Computed values

Compound	Space group	Method	Remark	Debye-averaged speed of sound [km s⁻¹]	Highest acoustic velocity v_max over all propagation directions [km s⁻¹]	min. single-crystal sound speed (all directions) [km s⁻¹]	Polycrystalline acoustic impedance [MRayl]	κ_min (Cahill, 300 K) [W/m·K]	observed
AlN	F-43m	r²SCAN	-	6.92	12.03	4.73	35.5	1.66	AlN (P63mc): mean speed of sound = 7.092 km/s (single crystal, average of measured single-crystal elastic constants)
cubic CeO2	-	r²SCAN	-	3.65	7.15	2.79	45.9	1.09	-
pyrite-type ZnSe2	Pa-3	r²SCAN+rVV10	-	2.60	4.65	1.88	26.2	0.63	-
β-Ga2O3	#12	r²SCAN	-	4.04	7.77	2.83	41.3	1.32	-
Sc2TaC2	#164	r²SCAN	metallic, and in good metals electrons carry most of the heat	3.87	7.27	2.65	41.7	1.07	-
Ca2Mn3O8	#12	r²SCAN+U	-	4.40	8.10	2.87	30.8	1.31	-
ZnBe2Te3	#9	r²SCAN	-	2.86	4.69	2.18	23.3	0.60	-
MgGaAlS4	#82	r²SCAN+rVV10	-	3.28	5.93	2.12	14.6	0.74	-
Zn2GeS4	#121	r²SCAN	-	2.99	5.25	2.02	17.7	0.69	-
Li2VF4	Imma	r²SCAN+U	-	3.23	5.81	2.58	17.6	1.13	-
wurtz-stannite Li2CdSnS4	-	r²SCAN+rVV10	-	2.40	4.75	1.95	14.7	0.57	-
CdAlSbTe	#160	r²SCAN+rVV10	-	2.31	4.31	1.69	19.9	0.43	-